Q: What does GGA-PBE give for Cd4Zn2Se3Te3 in Cm?
A: The lattice parameter a is 16.39 Å, the cell length b is 4.413 Å, the c-axis length is 10.59 Å, the mass per unit volume is 5.407 g/cm3, the mean nearest-neighbour distance is 2.630 Å and the lattice angle β of the conventional cell is 105.8 deg.

Q: What does PET-OMat-S (machine-learned potential) give for Co$_{2}$Ni$_{3}$Si$_{10}$ in #166?
A: The C$_{44}$ is 45.20 GPa, the Poisson's ratio from the Hill-averaged bulk and shear moduli is 0.353, the polycrystalline P-wave velocity is 6.632 km/s, the v$_{t}$ (polycrystal) is 3.158 km/s and the Debye temperature from elastic constants is 449.7 K.

Task: estimate the r2SCAN+D3(BJ) result for PbCl2-type barium diiodide (+2.25% uniaxial strain along [100]).
Answer: theoretical bandgap energy 3.9 eV

Q: What does GGA-PBE give for InP (indium monophosphide)?
A: The average volume per atom is 26 Å³/atom.
As measured, it has a volume of 25.03 Å³/atom (diffraction).

Task: estimate the rigid-ion Morse (force field) result for BaAl$_{2}$ZrO$_{6}$ in #155 (at 2 GPa).
Answer: average volume per atom 11 Å³/atom

Task: estimate the GGA-PBEsol result for Hf3ZrO8 in Cmmm (at 15 GPa) (remark: doubtful).
Answer: average electron effective mass 0.81 m_e

Q: What does GGA-PBE give for FeNiB$_{2}$ in #38 (-1.2% biaxial strain in the (001) plane)?
A: The average volume per atom is 8 Å³/atom.

Q: What does WC give for Fe5Co3Pd2 in P4/mmm (remark: doubtful: it includes the strain energy of another functional's geometry)?
A: The formation energy from the elements is 0.0 eV/atom.

Q: What does LDA (VWN) give for Heusler Co2FeIn in Fm-3m?
A: The mean Fermi velocity ⟨v$_{F}$⟩ is 4.898 10⁵ m/s and the largest on-site spin moment is 2.812 μ_B.

Q: What does RPBE+D3 give for NaSrIn$_{3}$P$_{4}$ in #215?
A: The lowest zone-centre optic mode frequency (negative when imaginary) is 61.16 cm^-1.

Task: estimate the GGA-PBE result for Na$_{3}$SI in #221 (started as Pm-3m) (remark: without LO-TO splitting).
Answer: highest-frequency Γ mode without LO–TO splitting 304 cm^-1

Q: What does r²SCAN give for VBi2FeO6 in C2/c?
A: The net magnetic moment μ is 0.5 μB per atom.

Q: What does DFT-LDA give for BaAs2 in P6/mmm?
A: The formation energy from the elements is -0.8 eV/atom.

Task: estimate the rVV10 result for CdSnTe$_{2}$ in #99.
Answer: average volume per atom 34 Å³/atom

Q: What does GGA-PBE give for SrBaF4 in P4/mmm (remark: doubtful)?
A: The direction-averaged hole mass m$_{h}$ (harmonic mean) is 3.247 m_e.

Task: estimate the PET-MAD-S 1.6 (machine-learned potential) result for SnHf$_{2}$N$_{4}$ in #74.
Answer: formation energy from the elements -1.2 eV/atom

Q: What does GGA-PBE give for GeCO$_{4}$ in #5?
A: The average electron effective mass is 0.71 m_e.

Q: What does GGA-PBE give for Pb$_{3}$Si$_{3}$P$_{8}$ in #174 (on the lattice of Ge3Si3P8)?
A: The density of states N(E) averaged over approximately E$_{F}$ ± 0.4 eV is 0.428 states/eV per atom.

Task: estimate the GGA-PBE result for CuCdSn$_{2}$O$_{4}$ in #38.
Answer: formation energy from the elements -0.9 eV/atom

Task: estimate the r²SCAN result for NbVO$_{5}$ in #8 (+4.5% shear strain between [010] and [100]).
Answer: mean nearest-neighbour distance 1.764 Å, shortest Nb–neighbor distance in the first coordination shell 1.773 Å and distance from Nb to its farthest first-shell neighbor 1.956 Å

Task: estimate the HSE06@PBE result for LiTaO3 in Cmcm.
Answer: theoretical lowest direct bandgap 5.680 eV
Measurements on LiTaO3 (R3c) find a smallest direct gap of 4.9 eV (298 K).

Q: What does DFT-LDA give for VHf$_{2}$NbO$_{8}$ in #35?
A: The density of states N(E) averaged over approximately E$_{F}$ ± 0.4 eV is 0.342 states/eV per atom, the spin polarisation near the Fermi level is 84.50 % and the largest on-site spin moment is 1.584 μ_B.

Q: What does PET-OMat-S (machine-learned potential) give for elpasolite cesium lithium lanthanum chloride (at 1 GPa)?
A: The average volume per atom is 30 Å³/atom.

Q: What does GFN1-xTB (tight binding) give for 4H-germanium carbide (started as P63mc)?
A: The average volume per atom is 12 Å³/atom.

Task: estimate the GGA-PBEsol result for IrPtGeSi in #6 (+1% biaxial strain in the (010) plane).
Answer: average volume per atom 15 Å³/atom

Task: estimate the GGA-PBE result for ScIn$_{3}$O$_{6}$ in #164 (-1.6% uniaxial strain along [11-20]).
Answer: avg. transverse strain ε$_{T}$ 0.639 %

Q: What does GGA-PBEsol give for TiZrO$_{4}$ in #115?
A: The formation energy from the elements is -3.2 eV/atom.
Experimentally, TiZrO4 (Pbcn) has a formation enthalpy of -2024.1 kJ/mol (298 K).

Task: estimate the r²SCAN result for BaCaF$_{4}$ in #166.
Answer: theoretical lowest direct bandgap 7.388 eV

Q: What does GGA-PBE give for Ti$_{2}$V$_{3}$Mo$_{3}$ in #25?
A: The density of states N(E) averaged over approximately E$_{F}$ ± 0.2 eV is 1.229 states/eV per atom.

Task: estimate the HSE03 result for KScF$_{4}$ (potassium scandium tetrafluoride) in #119.
Answer: theoretical bandgap energy 8.1 eV

Q: What does WC give for SrCaF$_{4}$ in #129?
A: The theoretical bandgap energy is 7.1 eV.

Task: estimate the r²SCAN result for ScCu$_{2}$AlO$_{4}$ in #164.
Answer: lowest zone-centre optic mode frequency (negative when imaginary) 62.02 cm^-1